LiZr5 (P4/mmm) by r2SCAN => volume 22.4 Å³/atom
AgCNS (R3m), uniaxial strain ∥ [1-100]: +1% by LDA => volume 20.5 Å³/atom [lab value: unstrained AgCNS (C2/c): volume 17.71 Å³/atom (diffraction)]